Simulation summary

When monoclinic Al2Mg3N4 [C2/c] ([001] axis strained uniaxially by -1.5%) is calculated with PBE, the E_strain is 1.227 meV/atom and the axial stress under uniaxial loading (tensile positive) is -2.079 GPa.
We ran PBEsol on orthorhombic EuSr [Cmmm] (+1.5% shear, axes [010] and [001]) and found that its avg. NN distance r_NN is 3.876 Å, its minimum distance from Sr to its nearest neighbors is 3.876 Å and its longest Sr–X distance (X = first-shell neighbor) is 3.883 Å.
When rhombohedral Cu3SbSe4 [R3m] (at 1.5 GPa) is calculated with PBE, the electronic density of states near the Fermi level (within about 0.2 eV) is 0.574 states/eV per atom.
We ran PBE on Ni and found that its magnetization M is 0.65 μ_B/atom. As measured, it has a saturation moment per atom of 0.6 μB (bulk value).
When tetragonal Ta2Ni2SrO7 [I4/mmm] is calculated with PBE+U, the magnetization M is 0.17 μ_B/atom.
We ran SevenNet-l3i5+D3(BJ) (machine-learned potential) on rhombohedral VNaO2 [R-3m] ((001) in-plane biaxial strain of +3%, no out-of-plane cell relaxation) (remark: not the ground state) and found that its softest optical mode frequency at q = 0 (negative if unstable) is 134.8 cm^-1.
When monoclinic GaLiSTe [Pm] is calculated with PBE (remark: doubtful: the cell's symmetry or starting geometry may have kept it from a lower structure), the electronic density of states near the Fermi level (within about 0.2 eV) is 0.154 states/eV per atom.
When orthorhombic InPt2P [Pmn21] ([001] axis strained uniaxially by -2%) is calculated with PET-OMAD-S (machine-learned potential), the E_strain is 2.544 meV/atom and the axial stress under uniaxial loading (tensile positive) is -2.466 GPa.
We ran PBE on monoclinic CoLiF4 [P21/c] ([100] axis strained uniaxially by -1%) (remark: not the ground state) and found that its a-axis lattice constant is 5.450 Å, its b lattice parameter is 4.795 Å, its c is 5.606 Å, its crystal density is 3.518 g/cm3, its avg. NN distance r_NN is 1.920 Å and its minimum distance from Li to its nearest neighbors is 2.003 Å. When CoLiF4 (P21/c) is measured, a = 5.447, c = 5.54 Å (Guinier X-ray powder diffraction, on the paper's own axes).
We ran PBEsol on HfZr3Ti2N6 [P-3m1] (+3% uniaxial strain along [11-20]) and found that its volume per atom is 11.1 Å³/atom.
We ran PBEsol on ScAlN2 [P3m1] (on the lattice of InAlN2) and found that its avg. NN distance r_NN is 1.983 Å and its mean Sc-site bond distance (CN = 4) is 2.088 Å.
When monoclinic ZnCdMg2O4 [Pm] ((001) in-plane biaxial strain of +2%, no out-of-plane cell relaxation) is calculated with PBE0@PBE, the calculated VBM–CBM gap is 3.43 eV.